Computed values

When Mn1 N3 Th2 in C2/m is calculated with TPSS, the density of electronic states g(E) within roughly 0.4 eV on either side of the Fermi level is 0.417 states/eV per atom and the highest spin magnetic moment among all atomic sites is 2.317 Bohr magnetons. We ran GGA-PBE on Ag5 Pd4 Sn3 in P3m1 and found that its density of electronic states g(E) within roughly 0.4 eV on either side of the Fermi level is 0.350 states/eV per atom. When Cr1 Fe1 Ni2 in Pmmm (biaxially strained by +0.8% in the (001) plane) is calculated with GGA-PBE, the density of electronic states g(E) within roughly 0.4 eV on either side of the Fermi level is 1.058 states/eV per atom, the highest spin magnetic moment among all atomic sites is 2.551 Bohr magnetons, the strain energy is 1.582 meV atom⁻¹ and the mean in-plane stress (negative in compression) is 3.143 GPa. When CoNi2O4 spinel in Fd-3m is calculated with GGA-PBEsol (remark: doubtful), the density of electronic states g(E) within roughly 0.4 eV on either side of the Fermi level is 0.396 states/eV per atom, the spin polarization around the Fermi energy is -82.33 % and the highest spin magnetic moment among all atomic sites is 2.175 Bohr magnetons. We ran GGA-PBEsol on Cu1 O8 W2 Zn1 in P2 (remark: doubtful) and found that its density of electronic states g(E) within roughly 0.4 eV on either side of the Fermi level is 0.321 states/eV per atom. We ran SCAN on Mo1 N2 Ti1 in P3m1 (biaxially strained by -4.5% in the (10-10) plane) and found that its density of electronic states g(E) within roughly 0.4 eV on either side of the Fermi level is 0.403 states/eV per atom. We ran PBE+D3(BJ) on Mo2 Nb1 S8 W1 in Pmm2 (under uniaxial strain of -1% in the [100] direction) (remark: doubtful) and found that its density of electronic states g(E) within roughly 0.4 eV on either side of the Fermi level is 0.230 states/eV per atom. We ran WC on Hf1 N1 Ta1 in Pm and found that its density of electronic states g(E) within roughly 0.4 eV on either side of the Fermi level is 0.368 states/eV per atom. When Cu3 O12 Ti4 Y1 in Im-3 is calculated with GGA-PBE, the density of electronic states g(E) within roughly 0.4 eV on either side of the Fermi level is 0.199 states/eV per atom and the highest spin magnetic moment among all atomic sites is 0.425 Bohr magnetons. When Hf1 Si4 Ta1 W2 in Pm is calculated with rSCAN, the density of electronic states g(E) within roughly 0.4 eV on either side of the Fermi level is 0.438 states/eV per atom. We ran GGA-PBE on WMn3Co4P4 in Pm (+2.25% biaxial strain in the (100) plane, other dimensions held) and found that its density of electronic states g(E) within roughly 0.4 eV on either side of the Fermi level is 0.588 states/eV per atom, its spin polarization around the Fermi energy is -12.29 %, its highest spin magnetic moment among all atomic sites is 3.052 Bohr magnetons and its mean in-plane stress (negative in compression) is 9.763 GPa. We ran r²SCAN on Co9 Nb1 Ta2 in P4/mmm (P = 5 GPa) and found that its density of electronic states g(E) within roughly 0.4 eV on either side of the Fermi level is 0.945 states/eV per atom. When TiIr3O8 in Cmmm is calculated with SCAN, the density of electronic states g(E) within roughly 0.4 eV on either side of the Fermi level is 0.392 states/eV per atom. We ran GGA-PBEsol on tetragonal La4Ni3O10 (under uniaxial strain of +1% in the [001] direction) and found that its density of electronic states g(E) within roughly 0.4 eV on either side of the Fermi level is 0.235 states/eV per atom, its spin polarization around the Fermi energy is -4.87 %, its strain energy is 0.801 meV atom⁻¹ and its applied uniaxial stress (σ > 0 for tension) is 1.974 GPa. We ran GGA-PBEsol on Mn in Fmmm and found that its density of electronic states g(E) within roughly 0.4 eV on either side of the Fermi level is 1.688 states/eV per atom and its highest spin magnetic moment among all atomic sites is 1.404 Bohr magnetons. Measurements on Mn (I-43m) find an ordered moment of 1.9 μB (for Mn). When Fe2 Mn1 Ni9 in P-3m1 (+3% (0001) biaxial strain, out-of-plane dimension fixed) is calculated with GGA-PBE, the density of electronic states g(E) within roughly 0.4 eV on either side of the Fermi level is 0.813 states/eV per atom, the spin polarization around the Fermi energy is -41.61 % and the highest spin magnetic moment among all atomic sites is 3.256 Bohr magnetons.